Simulation summary

Compound & Space group & Case & Functional & Result & expt. \\
\hline
SrO & P63/mmc, No. 194 & - & rigid-ion Morse (force field) & θ_D from the mean sound velocity 222.3 K & SrO (rock salt, Fm-3m): Debye temperature = 438.1 K (298 K, from elastic constants, Hill average of single-crystal elastic constants, ultrasonic pulse) \\
Hf3NiC & Cmcm & - & DFT-r2SCAN & θ_D from the mean sound velocity 352.5 K & - \\
CoInS2 & R-3m, No. 166 & - & DFT (LDA) & θ_D from the mean sound velocity 275.5 K & - \\
Sc2AsSe & Pmmn, No. 59 & - & DFT-PBEsol & θ_D from the mean sound velocity 407.4 K & - \\
CrLi3H6 & C2/m, No. 12 & - & DFT-r2SCAN & θ_D from the mean sound velocity 591.5 K & - \\
InMoO4 & Cmmm, No. 65 & - & DFT-PBEsol & θ_D from the mean sound velocity 516.6 K & - \\
BiLa4Mg4As3O2 & Amm2, No. 38 & in the Mg4La4BiSb3O2 lattice & DFT-r2SCAN & θ_D from the mean sound velocity 295.2 K & - \\
PdHf2N & Cmcm, No. 63 & - & DFT-PBEsol & θ_D from the mean sound velocity 328.2 K & - \\
Cr2MoWC2 & Pm, No. 6 & - & DFT-PBEsol & θ_D from the mean sound velocity 594.2 K & - \\
Zr2HfScN4 & P2/m, No. 10 & - & DFT-r2SCAN & θ_D from the mean sound velocity 666.5 K & - \\
SnGe4Si7 & Cm, No. 8 & - & PET-OMat-S (machine-learned potential) & θ_D from the mean sound velocity 425.3 K & - \\
Hf3N4 & Pnma & - & DFT-r2SCAN & θ_D from the mean sound velocity 441.5 K & - \\
3R-CaSi2 & - & - & DFT (LDA) & θ_D from the mean sound velocity 534.0 K & - \\
CuCrV2 & P4/mmm, No. 123 & - & DFT-HSE06 & θ_D from the mean sound velocity 464.7 K & - \\
CdCuTlS2 & P2/c, No. 13 & - & DFT-PBEsol & θ_D from the mean sound velocity 144.9 K & - \\
ZnBaGe2O6 & R-3, No. 148 & in the SrZnGe2O6 lattice & DFT-PBEsol & θ_D from the mean sound velocity 440.7 K & - \\
WMg3O6 & R3, No. 146 & - & DFT-PBEsol & θ_D from the mean sound velocity 576.9 K & - \\
TiTaNi5Pt & Pmm2 & - & DFT-r2SCAN & θ_D from the mean sound velocity 366.6 K & - \\
AlAuMg2Te4 & I-42m, No. 121 & - & DFT-PBEsol & θ_D from the mean sound velocity 176.9 K & - \\
TiMoAuAl5 & Pmm2 & - & DFT-HSE06 & θ_D from the mean sound velocity 472.7 K & - \\
PbCdAu6 & Pmm2, No. 25 & - & DFT-PBEsol & θ_D from the mean sound velocity 114.8 K & - \\
BiIn3Pd2 & Fmm2, No. 42 & - & DFT-HSE06 & θ_D from the mean sound velocity 200.8 K & - \\
PdSiS & Pca21, No. 29 & - & DFT-PBEsol & θ_D from the mean sound velocity 452.3 K; hole eff. mass (directional harmonic avg.) 0.366 m0 & - \\
AgCaAs & P-6m2, No. 187 & - & DFT-PBEsol & θ_D from the mean sound velocity 257.0 K & AgCaAs (P-62m): Debye temperature = 278 K (single crystal, calorimetric, low-temperature Cp/T fit with T^3 and T^5 terms) \\
Ti4Ge2SnPb & P2/m, No. 10 & - & DFT-PBEsol & θ_D from the mean sound velocity 259.3 K & - \\
AlFe2Si & P4/mmm, No. 123 & - & DFT-PBEsol & θ_D from the mean sound velocity 689.3 K & - \\
WPbBa2O6 & C2/m, No. 12 & - & DFT-r2SCAN & θ_D from the mean sound velocity 259.5 K & - \\
Ti3C2O & C2/m & - & DFT-PBEsol & θ_D from the mean sound velocity 892.8 K & - \\
SnSi5N8 & Pm & - & PET-OMat-S (machine-learned potential) & θ_D from the mean sound velocity 705.5 K & - \\
Ta5Zr3N6 & C2/m, No. 12 & - & DFT-r2SCAN & θ_D from the mean sound velocity 457.1 K & - \\
MgSr2O2I2 & C2/m, No. 12 & - & DFT-r2SCAN & θ_D from the mean sound velocity 212.0 K & - \\
In5P2Sb3 & Imm2, No. 44 & - & PET-OMAD-S (machine-learned potential) & θ_D from the mean sound velocity 213.3 K & - \\